| Compound | Space group | Case | Functional | Remark | Result | expt. |
|---|---|---|---|---|---|---|
| HfZrTiNi4As3P | Pm | - | PBEsol | doubtful: the average over energy may be far from the value at the Fermi level itself, and can even change the other way | electronic density of states near the Fermi level (within about 0.4 eV) 0.411 states/eV per atom | - |
| HfFeNi6 | P4/mmm | under uniaxial strain of -1% in the [001] direction | AM05 | - | magnetization M 0.57 μB per atom | - |
| C6H4N2Se | P21/c | - | rev-vdW-DF2 | doubtful | directionally averaged hole effective mass (harmonic mean) 3.685 m_0 | - |
| molybdenum hexafluoride | R-3 | - | rVV10 | - | cell volume per atom 14.0 Å3/atom | MoF6 (Pnma): volume = 14.21 Å³/atom (diffraction) |
| RuPd2NiSi4 | Pm | - | PBEsol | - | electronic density of states near the Fermi level (within about 0.4 eV) 0.267 states/eV per atom | - |
| Cs6OSe2 | P-3m1 | at 1.5 GPa | mBEEF | - | cell volume per atom 37.6 Å3/atom | - |
| MgZn3Po4 | P-43m | - | BEEF-vdW | - | computed energy gap 0.00 eV | - |
| Cr5Rh | P4/mmm | - | rMS-RPBEl | doubtful | computed energy gap 0.00 eV | - |